Computed values

CuNi2GeO6 [R3]; HSE06 hybrid DFT (remark: doubtful); calculated band-gap energy: 0.0 eV
Sr2Ag3AlSn4 [P-4m2], neutral Va_Sn (site 3 of 3), cell size N_atoms = 30; HSEsol; average DOS within approximately ±0.4 eV of the Fermi level: 0.225 states/eV per atom
Ag2RhCl6 [R-3], neutral O_i, cell size N_atoms = 36; DFT-LDA; average DOS within approximately ±0.4 eV of the Fermi level: 0.708 states/eV per atom
L12 Ni3Al; HSE06 hybrid DFT; average DOS within approximately ±0.2 eV of the Fermi level: 0.212 states/eV per atom; spin polarization near the Fermi level: 18.14 %; largest on-site spin moment: 0.513 Bohr magnetons; vs measured: ordered moment 0.075 μB (cubic Cu3Au type (L1_2), for Ni, magnetisation)
Ge4C [R-3m], (11-20) facet, film thickness 7.4 Å; HSE06 hybrid DFT (remark: doubtful: it includes the strain energy of another functional's geometry); surface energy γ: 0.8 J m⁻²
HfSeTe [F-43m], (100) facet, film thickness 9.7 Å; DFT (PBEsol); calculated band-gap energy: 0.0 eV
SrZn [Pnma], (001) facet, film thickness 9.3 Å; r²SCAN-L (remark: doubtful: it includes the strain energy of another functional's geometry); surface energy γ: 0.5 J m⁻²
ZnTe [R-3m], neutral Va_Te, 28-site supercell, μ_Te at the Te-rich limit; r²SCAN+rVV10; energy of formation: 2.4 eV